formula & space group & method & remark & formation energy [eV/atom] & expt. \\
\hline
LiCuIn2Se4 & I-42m & LDA & doubtful: it includes the strain energy of another functional's geometry & -0.61 & - \\
B2 IrAl & Pm-3m & LDA & - & -0.94 & formation enthalpy = -185.5 kJ/mol (powder, direct synthesis calorimetry) \\